Compound & Symmetry & Case & measured & Functional & Remark & Result \\
\hline
magnesium mercury zinc sulfide MgHgZn$_6$S$_8$ & P3m1 & - & - & PBEsol & - & average volume per atom 20 A^3/atom \\
B19 PtTi & - & keeping the MoPt lattice & - & rSCAN & - & density of states N(E) averaged over approximately E$_F$ ± 0.2 eV 0.844 states/eV per atom; ⟨v$_F$⟩ 3.723 10⁵ m/s \\
manganese nickel tantalum oxide Mn$_2$Ni$_2$Ta$_2$O$_9$ & P$\bar{3}$c1 & - & - & PBE+U & - & net magnetic moment μ 0.0 μB/atom \\
Mn2IrCoGe2 & P-6m2 & - & - & PBEsol & - & net magnetic moment μ 1.0 μB/atom \\
ordered GaP$_{0.6}$As$_{0.4}$ & Cm & - & - & GFN1-xTB (tight binding) & without LO-TO splitting & ω$_{max}$(Γ) 326 cm^-1 \\
rocksalt vanadium(IV) carbide & - & P = 20 GPa & - & MS2 & - & density of states N(E) averaged over approximately E$_F$ ± 0.2 eV 0.499 states/eV per atom; ⟨v$_F$⟩ 5.162 10⁵ m/s \\
indium ytterbium aluminum oxide InYbAl$_2$O$_6$ & P$\bar{3}$m1 & P = 10 GPa & - & PBEsol & 4f levels left out & calculated minimum direct band gap 3.300 eV \\
paraelectric lithium metatantalate & - & uniaxial ε_[0001] = +2%, ε$_⊥$ = 0 & unstrained LiTaO3 (R3c): band gap 4.7 eV & HSE06@PBE & doubtful: the step to a band edge, which was taken from another method's bands, may not hold here & calculated electronic band gap 5.1 eV \\
InSbSe$_2$Te & R3m & - & - & PBE+D3(BJ) & - & ρ$_{calc}$ 6.304 g cm⁻³; mean nearest-neighbour (NN) spacing 2.853 Å; length of lattice vector a 4.121 Å; c-axis lattice parameter 28.05 Å; In-site bond length averaged over the 6 nearest neighbours 2.897 Å \\
ordered PbS$_{0.5}$Se$_{0.5}$ & R$\bar{3}$m & +1.5% biaxial strain parallel to (0001), zero out-of-plane strain & unstrained PbS0.5Se0.5 (alloy, Fm-3m): band gap 0.33 eV (300 K) & HSE06@PBE & - & calculated minimum direct band gap 0.706 eV \\
lead niobium oxide PbNbO$_3$ & Pm$\bar{3}$m & -3.6% biaxial strain parallel to (001), zero out-of-plane strain & - & PBEsol & - & mean nearest-neighbour (NN) spacing 2.123 Å; min. O–1NN distance 1.947 Å; longest O–neighbour distance in the first coordination sphere 2.019 Å \\
C$_2$MoSi & P$\bar{4}$m2 & - & - & PBEsol & - & average volume per atom 12 A^3/atom \\
aluminium trifluoride & Pm$\bar{3}$m & - & AlF3 (R-3c): density 3.07 g/cm³ (288 to 298 K) & PBEsol & - & ρ$_{calc}$ 2.969 g cm⁻³; mean nearest-neighbour (NN) spacing 1.804 Å; length of lattice vector a 3.608 Å; Al-site bond length averaged over the 6 nearest neighbours 1.804 Å \\
Cd$_3$PtSe$_3$Te & P4/mmm & - & - & PET-OMat-S (machine-learned potential) & - & enthalpy of formation -0.3 eV/atom \\
potassium copper phosphide K$_4$CuP$_2$ & R$\bar{3}$m & - & - & PBEsol+D3 & doubtful: it includes the strain energy of another functional's geometry & enthalpy of formation -0.2 eV/atom \\
La$_3$Pb intermetallic & Pm$\bar{3}$m & - & - & r²SCAN+D3(BJ) & - & enthalpy of formation -0.5 eV/atom \\